First-principles data

1. orthorhombic ZrPbO₃ (Amm2, no. 38), shear strain of +3% between the [100] and [010] directions: DFT-PBEsol harmonic average of the effective mass of holes over crystal directions 0.573 m₀, strain-induced change in total energy 2.746 meV per atom, shear stress τ 2.028 GPa
2. tetragonal CTe₂ (P4₂/mnm, no. 136), at 2 gigapascals: HISS calculated lowest direct band-gap energy E_dir 1.057 eV
3. trigonal AlGa₇Te₂Se₆ (P3m1, no. 156), under uniaxial strain of +2% in the [1-100] direction, other dimensions fixed: HSE06+D3(BJ) calculated lowest direct band-gap energy E_dir 1.413 eV
4. rutile SnO₂: AM05 harmonic average of the effective mass of holes over crystal directions 1.404 m₀
5. orthorhombic Cu₃Y₃CdMg₂ (Amm2, no. 38), biaxial ε∥ = -1.5%, (001) plane: DFT-PBEsol calculated energy band gap 0.00 eV
6. hexagonal Co₆MoTi (P-6m2, no. 187), biaxial ε∥ = -3%, (0001) plane: DFT-PBEsol calculated energy band gap 0.00 eV
7. monoclinic CrCu₂Se₄ (C2, no. 5): mBEEF electronic density of states near the Fermi level (within about 0.4 eV) 0.504 states/eV per atom, electron spin polarization in an energy window around EF 49.07 %, largest single-site spin moment (m_max) 1.401 μB
8. Ba3In2O6 (I4/mmm), -1.6% biaxial strain in the (001) plane: DFT-r2SCAN median photon energy hν for optical transitions 8.351 eV, strain-induced change in total energy 6.558 meV per atom, mean in-plane normal stress in the tension-positive convention -3.633 GPa
9. nitronium nitrate (N₂O₅) (P6₃/mmc, no. 194), at 2 gigapascals: r²SCAN+D4 cell volume per atom 10.7 A^3/atom; vs experimental value: N2O5 (P63/mmc) at ambient pressure: volume 11.89 Å³/atom (diffraction)
10. monoclinic Zn₂Ni₄Y₃ (C2/m, no. 12): DFT-HSE06 electronic density of states near the Fermi level (within about 0.2 eV) 0.431 states/eV per atom
11. UWB4 (Cmmm), +3% biaxial strain in the (001) plane, other dimensions held: DFT-PBEsol mean NN distance 2.030 Å, shortest U–neighbor distance in the first coordination shell 2.695 Å, longest U–X distance (X = first-shell neighbor) 3.200 Å
12. MgAg2SiTeSe3 (P1): DFT-r2SCAN cell volume per atom 26.5 A^3/atom